crystal, symmetry, case, theory, remark, result, observed
MoTiCa2O6, I4/m, -, PET-OMat-S (machine-learned potential), -, volume 12.0 Å3/atom, -
AlScYN3, Imm2, under biaxial strain of -3% in the (010) plane, DFT-PBEsol, -, strain energy per atom 31.44 meV atom⁻¹; avg. in-plane stress (+ = tension) -15.63 GPa, -
Ti2HfPb3O9, Cmmm, -, SevenNet-0+D3(BJ) (machine-learned potential), without LO-TO splitting, highest Γ-point phonon frequency 803 cm⁻¹, -
TeO3, R-3c, +3.38% shear strain between [0001] and [11-20], DFT-PBEsol, -, strain energy per atom 6.842 meV atom⁻¹; τ 5.531 GPa, -
Fe4Os4La3B6, Fmm2, -, DFT-PBEsol, -, heat of formation -0.32 eV per atom, -
CrNiSe2, P-3m1, at 5 GPa, DFT-PBEsol, -, magnetic moment 0.57 μB per atom, -
MoSeTe, P-6m2, under biaxial strain of +2.4% in the (0001) plane, HSE03, -, theoretical lowest direct bandgap 0.540 eV, -
alpha-germanium selenide, Pnma, under biaxial strain of -0.8% in the (100) plane, rev-vdW-DF2, -, a-axis lattice constant 11.03 Å; unit-cell edge length b 3.860 Å; unit cell dimension c 4.346 Å; mass density 5.442 g/cm³; mean nearest-neighbour distance 2.591 Å; minimum first-shell coordination distance d_min of Se 2.591 Å, "GeSe (Pnma): a = 10.818, b = 3.833, c = 4.388 Å (powder XRD, on the paper's own axes); unstrained GeSe (orthorhombic, Pnma): density = 5.52 g/cm³"
ordered Ta0.25Nb0.75P, C2, -, DFT (r2SCAN), -, minimum first-shell coordination distance d_min of Nb 2.533 Å; first-shell Nb bond distance (max.) 2.544 Å, -
ordered W0.5Mo0.5Se0.75Te1.25, Pm, "+1.5% (001) biaxial strain, out-of-plane dimension fixed", optB88-vdW, -, density of states N(E) averaged over approximately EF ± 0.4 eV 0.320 states/eV per atom, -
cadmium germanium arsenide, Aem2, under biaxial strain of +0.8% in the (100) plane, DFT (r2SCAN), -, strain energy per atom 1.069 meV atom⁻¹; avg. in-plane stress (+ = tension) 0.884 GPa, -
tungsten diselenide, -, "isolated sheet, in-plane uniaxial ε = +3%, ⊥ shortest lattice translation", DFT-PBEsol, -, workfunction 4.95 eV, -
ZrSSe, P3m1, -, SevenNet-0+D3(BJ) (machine-learned potential), -, shear modulus (VRH average) 22.18 GPa; E_Hill 56.41 GPa; elastic stiffness coefficient c11 107.4 GPa; elastic stiffness coefficient c12 34.71 GPa; elastic stiffness coefficient c13 16.19 GPa; elastic stiffness coefficient c33 51.93 GPa, -
Al2GaAs2P, P3m1, -, DFT-PBEsol, -, theoretical lowest direct bandgap 1.333 eV, -
FeCo2Ni, P3m1, -, DFT (r2SCAN), -, density of states N(E) averaged over approximately EF ± 0.2 eV 0.620 states/eV per atom; average vF 3.915 10⁵ m/s; degree of spin polarisation around EF -59.08 %; maximum site-projected spin moment 2.810 μ_B, -
PNbS4, I-4, -, MACE-MPA-0 (machine-learned potential), without LO-TO splitting, highest Γ-point phonon frequency 315 cm⁻¹, -
NiTiSi, P-62m, -, DFT-PBEsol, -, density of states N(E) averaged over approximately EF ± 0.2 eV 0.631 states/eV per atom, -
cadmium telluride, -, -, TPSS, -, theoretical E_gap 0.81 eV, band gap = 1.56 eV (bulk)
GeSiO4, P21, +1.5% shear strain between [001] and [010], HSE06@PBE, -, theoretical lowest direct bandgap 5.907 eV, -
Ta2S5, Pmm2, -, DFT-PBEsol, doubtful: it includes the strain energy of another functional's geometry, heat of formation -0.66 eV per atom, -
SnZrPbBaO6, P4mm, under 5 GPa, DFT (r2SCAN), -, volume 13.9 Å3/atom, -
In2Ga2AlN5, Imm2, -, DFT (LDA), -, average electron effective mass 0.12 m0, -
NbTi2N3, Immm, under biaxial strain of +0.75% in the (001) plane, rev-vdW-DF2, -, density of states N(E) averaged over approximately EF ± 0.2 eV 0.431 states/eV per atom, -
NbLaBa2O6, C2/m, under biaxial strain of -2.4% in the (010) plane, DFT (r2SCAN), -, hole effective mass mh* harmonically averaged over directions 1.482 m0; strain energy per atom 14.47 meV atom⁻¹; avg. in-plane stress (+ = tension) -6.185 GPa, -